Formula  Symmetry  System  Theory  Remark  Result  lab value
tetragonal ZrOS  -  -3% uniaxial strain along [110]  PBE0  -  calculated energy gap 2.1 eV  -
GaInN₂  Cm, No. 8  -1.5% uniaxial strain along [001]  r2SCAN+D3(BJ)  -  m_e* 0.10 m_0  -
Mo₄CP₂  P6̄2m, No. 189  on the lattice of V4CP2  BLYP  -  average DOS within approximately ±0.4 eV of the Fermi level 0.593 states/eV per atom  -
ZnMgSn₆O₈  -  sheet, +1% biaxial strain in its plane  DFT-PBEsol  -  m_e* 0.51 m_0  -
Zn₃Cd₂Se₄Te  Imm2, No. 44  -1.5% biaxial strain in the (001) plane  HSEsol  -  calculated energy gap 1.2 eV  -
Y3ScO6  R-3  -  DFT-HSE06  -  calculated energy gap 6.2 eV  -
SnHfO₄  Cmmm, No. 65  -1% biaxial strain in the (001) plane  DFT-PBEsol  -  longest Hf–X distance (X = first-shell neighbor) 2.077 Å; strain perpendicular to the (001) plane 0.691 %  -
WTa₂CN₂  Pm, No. 6  +1.2% uniaxial strain along [001]  DFT-PBEsol  -  calculated energy gap 0.0 eV  -
bcc Ta  -  at 4 GPa  DFT-PBE  -  average DOS within approximately ±0.2 eV of the Fermi level 1.303 states/eV per atom; avg. Fermi velocity v_F 6.099 10⁵ m/s  -
MoW₃Se₅Te₃  P3m1, No. 156  +3% shear strain between [11-20] and [0001]  rev-vdW-DF2  doubtful  m_e* 0.48 m_0  -
Al3NPSb  Cm  -  MS2  -  average DOS within approximately ±0.2 eV of the Fermi level 0.137 states/eV per atom  -
NbWCSi  R3m, No. 160  -  PET-OMAD-S (machine-learned potential)  -  softest optical mode frequency at q = 0 (negative if unstable) 124.1 cm^-1  -
Co  Im-3m  -  DFT-PBE  -  average DOS within approximately ±0.2 eV of the Fermi level 1.512 states/eV per atom; avg. Fermi velocity v_F 3.181 10⁵ m/s; spin polarisation in the vicinity of the Fermi level -80.76 %; max. atomic spin moment m_s 1.779 Bohr magnetons; E − E_hcp 87.85 meV per atom  Co (Im-3m): ordered moment = 1.7 μB (film, for Co)
Ag₃YC  Pm3̄m, No. 221  -  MACE-MPA-0 (machine-learned potential)  -  cell volume per atom 18 A^3/atom  -
tetragonal BaTiO3  P4mm  +2.4% uniaxial strain along [001]  revPBE  -  E_strain 0.426 meV per atom; uniaxial tensile stress (negative in compression) 0.603 GPa  -
MoSSe  P6̄m2, No. 187  -  DFT (LDA)  -  cell volume per atom 18 A^3/atom  -
MnNF  Pmn2₁, No. 31  +2% uniaxial strain along [001], other dimensions held  DFT-PBEsol  -  total magnetic moment per atom 0.7 μ_B/atom  -
Co₉Fe  Amm2, No. 38  -  EAM (force field)  -  cell volume per atom 11 A^3/atom  -
Zn₃LuPAs₂  P6̄m2, No. 187  -  PET-MAD-S 1.6 (machine-learned potential)  -  C11 91.66 GPa; C12 58.91 GPa; C13 10.14 GPa; C33 179.3 GPa; C44 -14.64 GPa  -
PbSc2SnO6  R32  -  DFT-PBEsol  -  enthalpy of formation -2.4 eV atom⁻¹  -
β-Y₂Si₂O₇  C2/m, No. 12  +3% biaxial strain in the (001) plane  DFT-PBE  -  calculated energy gap 4.6 eV  -
Co₄RuSi₁₀  I4/mmm, No. 139  -1% biaxial strain in the (001) plane  DFT-PBE  -  strain perpendicular to the (001) plane 1.423 %  -
Ga₆TiNb  C2/m, No. 12  -  PET-MAD-S 1.6 (machine-learned potential)  -  bulk modulus K 99 GPa  -
Co2P  Fm-3m  -  DFT-PBEsol  -  theoretical density 7.470 g cm⁻³; nearest-neighbor distance averaged over all atoms 2.207 Å; lattice parameter a 5.096 Å; mean distance d_avg of the 4 nearest atoms from the Co site 2.207 Å  Co2P (Pnma): density = 7.55 g/cm³ (theoretical density)
YSc2In3N6  Cm  -  MACE-MPA-0 (machine-learned potential)  -  enthalpy of formation -0.8 eV atom⁻¹  -
Al₄Sb₃As  P4̄3m, No. 215  -  DFT (LDA)  -  enthalpy of formation -0.3 eV atom⁻¹  -
ZnMgO₂  P3m1, No. 156  -  PBE+D3  -  cell volume per atom 12 A^3/atom  -
In₂PSb  Cm, No. 8  -0.5% biaxial strain in the (001) plane  DFT (LDA)  -  longest P–X distance (X = first-shell neighbor) 2.785 Å; strain perpendicular to the (001) plane 0.481 %  -
BaPbHf2O6  P4/mmm  -  DFT-PBEsol  -  calculated smallest direct gap 3.513 eV  -
Al₂Ga₃InN₆  P3m1, No. 156  -2.25% biaxial strain in the (0001) plane, other dimensions held  DFT-PBEsol  -  nearest-neighbor distance averaged over all atoms 1.912 Å; smallest first-neighbour distance of nitrogen 1.850 Å; longest N–X distance (X = first-shell neighbor) 2.143 Å  -
Mg5ZnO6  P31m  +2.25% shear strain between [11-20] and [0001]  HSE06@PBE  -  calculated smallest direct gap 4.550 eV  -
NbSiC₂  Pm, No. 6  -  DFT-PBE  doubtful: it includes the strain energy of another functional's geometry  enthalpy of formation 0.1 eV atom⁻¹  -